Simulation summary

Formula; Symmetry; Case; experiment; Functional; Remark; Result
wurtzite boron phosphide; #186; -; BP (F-43m): Poisson's ratio 0.19, Vickers hardness 3500 kgf/mm², or 34.32 GPa (microhardness); GGA-PBEsol; -; "elastic modulus C33 464.7 GPa; elastic modulus C44 133.7 GPa; Voigt-Reuss-Hill Poisson ratio ν_VRH 0.135; theoretical Vickers hardness (H_v, empirical model) 24.73 GPa; longitudinal wave speed c_L in a polycrystal 11.37 km s⁻¹; v_t (polycrystal) 7.382 km s⁻¹"
α-germanium telluride; -; -; GeTe (Fm-3m): volume 27.27 Å³/atom (diffraction); GGA-PBEsol; -; atomic volume 26 Å^3/atom
ordered Hf0.5Zr0.25Ti0.25O2; #21; under biaxial strain of +1.5% in the (001) plane; -; GGA-PBEsol; -; "longest center-to-vertex distance in the Ti coordination polyhedron 2.047 Å; strain perpendicular to the (001) plane -1.837 %"
ordered Ge0.75Si0.25O2; #12; -; -; r2SCAN meta-GGA; -; E_form -2.1 eV/atom
ReWS2Te2; #187; using the TiReS2Te2 cell parameters; -; PBE+D3(BJ); -; "mean distance to the closest neighbouring atom 2.568 Å; mean bond length between the W site and its 6 nearest neighbours 2.447 Å"
Mn2CaSi4O12; #5; -; -; MACE-MPA-0 (machine-learned potential); -; atomic volume 12 Å^3/atom
W2NbTa2C5; #12; -; -; GGA-PBEsol; -; electronic DOS in a window of about ±0.2 eV centered on the Fermi energy 0.394 states/eV per atom
Ge5C3; #25; -; -; GGA-PBE; -; electronic DOS in a window of about ±0.2 eV centered on the Fermi energy 0.108 states/eV per atom
PtNiGeSi; Pmn21; -; -; GGA-PBE; -; atomic volume 15 Å^3/atom
BTiN2Cl; #119; -; -; GGA-PBEsol; -; "min. optical phonon freq. at Γ (imag. as negative) 168.0 1/cm; mean clamped-ion dielectric constant 10.32; direction-averaged n(0) 3.213"
ordered W0.5Mo0.5N; #156; under biaxial strain of +3% in the (10-10) plane; -; GGA-PBEsol; doubtful: the k-mesh, or the interpolation on it, may be too coarse; mean Fermi velocity ⟨v_F⟩ 3.612 10⁵ m/s
MoHfN2; #187; at 15 GPa; -; rSCAN; -; "electronic DOS in a window of about ±0.2 eV centered on the Fermi energy 0.242 states/eV per atom; mean Fermi velocity ⟨v_F⟩ 2.554 10⁵ m/s"
cesium hexaiodostannate double perovskite; -; -3% biaxial (001) strain at constant perpendicular cell length; -; GGA-PBEsol; -; "strain-induced change in total energy 7.008 meV per atom; average in-plane stress (σ_xx + σ_yy)/2 (tensile > 0) -0.984 GPa"
ZrO2; P42/nmc; -; band gap 5.8 eV (tetragonal); RPBE; -; calculated band gap 4.0 eV
CuAu-ordered In0.5Ga0.5Sb; -; +1% biaxial (001) strain at constant perpendicular cell length; -; PBE+D3(BJ); -; min. optical phonon freq. at Γ (imag. as negative) 40.65 1/cm
PbSe; -; sheet, +1% uniaxial strain in its plane, at right angles to a shortest lattice vector, other dimensions held; -; GFN1-xTB (tight binding); without LO-TO splitting; ω_max(Γ) 200 1/cm
TiPI; #156; -; -; PBE+D3(BJ); -; atomic volume 23 Å^3/atom
InGaAlN3; P3m1; -; -; PW91; doubtful: it includes the strain energy of another functional's geometry; E_form -0.5 eV/atom
SnHf3O8; #115; -; -; HSE06 hybrid DFT; -; calculated band gap 4.1 eV
PbMg3S2Se2; Cmmm; -; -; r2SCAN+D3(BJ); -; hole eff. mass (directional harmonic avg.) 0.511 m0
TiHf2SiO8; #119; -; -; GGA-PBEsol; -; "a-axis length 6.652 Å; unit cell dimension c 6.147 Å; theoretical density 6.848 g/cc; mean distance to the closest neighbouring atom 1.780 Å; smallest first-neighbour distance of hafnium 2.063 Å; longest center-to-vertex distance in the Hf coordination polyhedron 2.328 Å"
Cr5P4I4; #156; -; -; SevenNet-l3i5 (machine-learned potential); -; min. optical phonon freq. at Γ (imag. as negative) 73.62 1/cm
LuAP; #74; -; -; MACE-MPA-0 (machine-learned potential); -; E_form -3.5 eV/atom
ordered Hf0.5Zr0.5N; #12; shear strain of +1.2% between the [100] and [010] directions; -; GGA-PBEsol; -; "electronic DOS in a window of about ±0.2 eV centered on the Fermi energy 0.249 states/eV per atom; strain-induced change in total energy 0.752 meV per atom; shearing stress (τ) 1.738 GPa"